KTlPb2Br6 in R3, Cl dopant on a Br site (site 1 of 2), 1/18 substitution / HSE06 / theoretical widest gap in the density of states around E_F 3.195 eV / theoretical HOMO-LUMO gap 3.195 eV
ordered Sn0.125Ge0.125Si0.75 in Pmm2 / MGGAC / theoretical widest gap in the density of states around E_F 0.887 eV / theoretical HOMO-LUMO gap 0.887 eV
AlSb in P42/mnm, neutral He interstitial, 32-atom cell / DD-RSH-CAM / theoretical widest gap in the density of states around E_F 1.364 eV / theoretical HOMO-LUMO gap 1.364 eV; vs observed: undoped AlSb (zincblende, F-43m): band gap 1.6 eV (0 K)
Ga13Si2Al5B5As25 in P1, small pair separation / PBEsol / theoretical widest gap in the density of states around E_F 0.648 eV / theoretical HOMO-LUMO gap 0.000 eV
ordered Ga0.4Al0.6N in I-4m2 / LC-ωPBE / theoretical widest gap in the density of states around E_F 9.429 eV / theoretical HOMO-LUMO gap 9.429 eV; vs observed: Ga0.4Al0.6N (alloy, wurtzite, P63mc): band gap 4.72 eV (film, 295 K, optical transmission)
Sr2P2O7 (strontium pyrophosphate) in C2/m, Sn dopant on a P site, with 25% tin / OFR2 / theoretical widest gap in the density of states around E_F 3.888 eV / theoretical HOMO-LUMO gap 0.000 eV
Pb3S2Se in P4/mmm, Sn dopant on a Pb site (next to 5 S and 1 Se), 1/12 substitution / HSE06 (remark: doubtful: the cells may differ in a second way, such as a distortion that only some of them made, so their differences needn't come from the stated change) / theoretical widest gap in the density of states around E_F 0.754 eV / theoretical HOMO-LUMO gap 0.754 eV
ordered CsLaS0.5Se1.5 in P3m1, Bi dopant on a Se site (site 3 of 3), 1/12 substitution / HSE06 / theoretical widest gap in the density of states around E_F 1.360 eV / theoretical HOMO-LUMO gap 0.000 eV / total spin magnetic moment of the cell 1 μB / max. atomic spin moment m_s 0.368 μB
Cs2SrPb2Se4 in C2/m, neutral Se vacancy (7-fold site), 27-atom cell / HSE06 / theoretical widest gap in the density of states around E_F 0.882 eV / theoretical HOMO-LUMO gap 0.842 eV
SnZnO2 in P-1, neutral Sn vacancy (4-fold site), calculated in a cell of 32 atoms / HSE06 / theoretical widest gap in the density of states around E_F 1.740 eV / theoretical HOMO-LUMO gap 1.740 eV
ordered In0.75Ga0.25Se0.75S0.25 in R3m, neutral S on the Se site (site 3 of 3), calculated in a cell of 32 atoms / r2SCANh / theoretical widest gap in the density of states around E_F 1.383 eV / theoretical HOMO-LUMO gap 1.383 eV
1T-platinum disulfide, Re dopant on a Pt site, 1/9 substitution / r²SCAN / theoretical widest gap in the density of states around E_F 0.589 eV / theoretical HOMO-LUMO gap 0.589 eV; vs observed: undoped PtS2 (P-3m1): band gap 0.95 eV
K2AgBi in Cmcm, Sn dopant on a Bi site, 1/8 substitution / HSE06 (remark: doubtful) / theoretical widest gap in the density of states around E_F 0.646 eV / theoretical HOMO-LUMO gap 0.646 eV
MgZnSi2P4 in I-4 / evGW0@PBEsol / theoretical widest gap in the density of states around E_F 1.892 eV / theoretical HOMO-LUMO gap 1.892 eV
ordered PbS0.75Te0.25 in Amm2, neutral Pb vacancy (site 1 of 3), calculated in a cell of 32 atoms / PBEsol / theoretical widest gap in the density of states around E_F 0.281 eV / theoretical HOMO-LUMO gap 0.000 eV
Zn2BiVO6 in P-1, Cd substituting for Bi, 1 in 4 / HISS (remark: doubtful) / theoretical widest gap in the density of states around E_F 3.029 eV; vs observed: undoped Zn2BiVO6 (P-1): band gap 2.4 eV (powder, diffuse reflectance)
ZrTi2SnS8 in P3m1, Se dopant on a S site (site 2 of 8), 1/24 substitution / r2SCAN+rVV10 / theoretical widest gap in the density of states around E_F 0.581 eV / theoretical HOMO-LUMO gap 0.581 eV
Ga2AlP3 in Cm, neutral Ga vacancy (site 4 of 4), calculated in a cell of 36 atoms / HSE06 (remark: doubtful: the moment doesn't fit the electron count, so bands are partly filled on this k-mesh) / theoretical widest gap in the density of states around E_F 1.313 eV / theoretical HOMO-LUMO gap 0.000 eV / total spin magnetic moment of the cell 1.5 μB / max. atomic spin moment m_s 0.394 μB
BaCaSbBr in R-3m / HSE06 / theoretical widest gap in the density of states around E_F 2.599 eV / theoretical HOMO-LUMO gap 2.599 eV
Sb2SSeTe in P1, neutral S vacancy (site 1 of 3), calculated in a cell of 30 atoms / HSEsol / theoretical widest gap in the density of states around E_F 0.258 eV / theoretical HOMO-LUMO gap 0.204 eV
Pb6Se5Te in Pmmm, neutral Pb vacancy (site 4 of 4), calculated in a cell of 24 atoms / TPSS / theoretical widest gap in the density of states around E_F 0.443 eV / theoretical HOMO-LUMO gap 0.000 eV
BaSrBiSbO6 in R3, neutral interstitial Li atom, calculated in a cell of 30 atoms / HSE06 / theoretical widest gap in the density of states around E_F 2.223 eV / theoretical HOMO-LUMO gap 0.000 eV
InGaZnO4 in R3m / DD-r2SCANH / theoretical widest gap in the density of states around E_F 3.728 eV / theoretical HOMO-LUMO gap 3.728 eV; vs observed: InGaZnO4 (phase not stated): band gap 3.4 eV
SbSeCl, N substituting for Se in a sheet, 1 in 10 / HSE06 / theoretical widest gap in the density of states around E_F 1.552 eV / max. atomic spin moment m_s 0.071 μB
Zn2SiO4 (zinc silicate) in I-42d, Ni dopant on a Zn site, 1/8 substitution / HSE06 / theoretical widest gap in the density of states around E_F 4.288 eV / theoretical HOMO-LUMO gap 4.288 eV / total spin magnetic moment of the cell 2 μB / max. atomic spin moment m_s 1.734 μB; vs observed: undoped Zn2SiO4 (willemite, R-3): band gap 5.4 eV
AgC2N2H4S in P-1, Cd dopant on an Ag site, 1/6 substitution / HSE06 / theoretical widest gap in the density of states around E_F 1.904 eV / theoretical HOMO-LUMO gap 1.038 eV / total spin magnetic moment of the cell 1 μB / max. atomic spin moment m_s 0.279 μB
TaCl4 (tantalum tetrachloride) in C2/m / DD-PBE0 / theoretical widest gap in the density of states around E_F 2.898 eV / theoretical HOMO-LUMO gap 2.898 eV
Mg3CdZn4O8 in P3m1, neutral O vacancy (site 3 of 8), 48-atom cell / CAM-B3LYP / theoretical widest gap in the density of states around E_F 4.844 eV / theoretical HOMO-LUMO gap 4.844 eV
SrCaMgPSb in Cc, neutral Ca on the Sr site, calculated in a cell of 30 atoms / r²SCAN / theoretical widest gap in the density of states around E_F 1.226 eV / theoretical HOMO-LUMO gap 1.226 eV
LiFeO3 in R-3, neutral interstitial H atom, calculated in a cell of 40 atoms / TASK / theoretical widest gap in the density of states around E_F 1.350 eV / theoretical HOMO-LUMO gap 0.123 eV
MoGa3 in P42/mnm, Li dopant on a Ga site (3-fold site), 1/24 substitution / r2SCANh / theoretical widest gap in the density of states around E_F 0.445 eV / theoretical HOMO-LUMO gap 0.445 eV
Na4BrI3 in Pm-3m, Te substituting for I, 1 in 12 / MGGAC / theoretical widest gap in the density of states around E_F 3.871 eV / theoretical HOMO-LUMO gap 0.942 eV